L12 Al3Lu (Pm-3m) was studied in DFT-PBE, where its DOS near EF (about ±0.2 eV) equals 0.342 states/eV per atom, its Drude ħω_p (rms average over x, y and z) equals 6.052 eV and its (ρλ)_avg over directions equals 12.42 10⁻¹⁶ Ω m².

Sc2PCl (Fmmm) was studied in AM05, where its DOS near EF (about ±0.2 eV) equals 0.750 states/eV per atom.

Within DFT-PBE, CoFeTe2 (Imm2) is found to have a DOS near EF (about ±0.2 eV) of 0.875 states/eV per atom, a spin polarization around the Fermi energy of -7.00 % and a maximum local spin moment of 1.627 μ_B.

Within DFT-r2SCAN, Sr2HfTaO6 (C2/m) is found to have a DOS near EF (about ±0.2 eV) of 0.217 states/eV per atom.

Within DFT-PBEsol, TiTaNbN3 (P3m1) (at 20 GPa) is found to have a DOS near EF (about ±0.2 eV) of 0.382 states/eV per atom.

SrCeCuO4 (I4mm) (at 10 GPa) was studied in DFT-PBE (remark: doubtful), where its DOS near EF (about ±0.2 eV) equals 0.503 states/eV per atom.

Within DFT-r2SCAN, B2NSb (Cmm2) is found to have a DOS near EF (about ±0.2 eV) of 0.226 states/eV per atom and an average Fermi velocity of 6.229 10⁵ m/s.

PtCo3GeSi3 (R3) (at 7.5 GPa) was studied in revPBE, where its DOS near EF (about ±0.2 eV) equals 0.429 states/eV per atom.

Within PW91, PY (Fm-3m) is found to have a DOS near EF (about ±0.2 eV) of 0.109 states/eV per atom.

Within r2SCAN+rVV10, Cu2Se2Tl (I4/mmm) ((100)-plane biaxial strain: +2.4%) is found to have a DOS near EF (about ±0.2 eV) of 0.443 states/eV per atom.

ClOV (Pmmn) ((001)-plane biaxial strain: -2.4%) was studied in DFT (LDA), where its DOS near EF (about ±0.2 eV) equals 1.052 states/eV per atom, its spin polarization around the Fermi energy equals 100 % and its maximum local spin moment equals 1.790 μ_B. Measurements on unstrained ClOV (Pmmn) find an ordered moment of 1.3 μB (for V, 2 K, neutron powder diffraction).

Cd2S3Sn2Te (Pmmm) (under 4 GPa pressure) was studied in revPBE+SOC, where its DOS near EF (about ±0.2 eV) equals 0.199 states/eV per atom.

CoFe2Ni (P4/mmm) ((001)-plane biaxial strain: -0.5%) was studied in DFT-r2SCAN, where its DOS near EF (about ±0.2 eV) equals 0.870 states/eV per atom, its average Fermi velocity equals 3.406 10⁵ m/s, its spin polarization around the Fermi energy equals -70.42 % and its maximum local spin moment equals 3.261 μ_B.

Within DFT-PBEsol, hcp Tm (P63/mmc) (-3% uniaxial strain along [11-20]) (remark: doubtful) is found to have a DOS near EF (about ±0.2 eV) of 8.644 states/eV per atom and an elastic strain energy of 3.101 meV per atom.

PdSe (P6_3/mmc) was studied in LAK, where its DOS near EF (about ±0.2 eV) equals 0.512 states/eV per atom and its average Fermi velocity equals 4.443 10⁵ m/s.

ZrTi2Ni2Si3 (Pm) was studied in DFT (LDA), where its DOS near EF (about ±0.2 eV) equals 0.991 states/eV per atom.

FePtPdNi (Pmmm) was studied in DFT-PBE, where its DOS near EF (about ±0.2 eV) equals 0.798 states/eV per atom, its spin polarization around the Fermi energy equals -54.63 % and its maximum local spin moment equals 3.232 μ_B.

Within DFT (LDA), SnWTe4 (P2/m) is found to have a DOS near EF (about ±0.2 eV) of 0.523 states/eV per atom.

La2RuAlO6 (I4/m) (+2.4% uniaxial strain along [001]) was studied in DFT-PBE, where its DOS near EF (about ±0.2 eV) equals 0.459 states/eV per atom, its spin polarization around the Fermi energy equals -93.33 %, its maximum local spin moment equals 0.560 μ_B, its elastic strain energy equals 4.454 meV per atom and its uniaxial stress σ (positive in tension) equals 4.917 GPa.

Within MS2, Pt2Si4TiZr (Pm) is found to have a DOS near EF (about ±0.2 eV) of 0.337 states/eV per atom.

BaSnO2S (P4/mmm) (at 3 GPa) was studied in DFT-PBEsol (remark: doubtful), where its DOS near EF (about ±0.2 eV) equals 0.085 states/eV per atom.

Cd3Pd (Pm-3m) was studied in AM05, where its DOS near EF (about ±0.2 eV) equals 0.305 states/eV per atom and its average Fermi velocity equals 12.17 10⁵ m/s.

Within DFT-PBEsol, Al4CuPt (Cmmm) is found to have a DOS near EF (about ±0.2 eV) of 0.330 states/eV per atom.

V2HfCN2 (P3m1) was studied in DFT-PBE, where its DOS near EF (about ±0.2 eV) equals 0.635 states/eV per atom.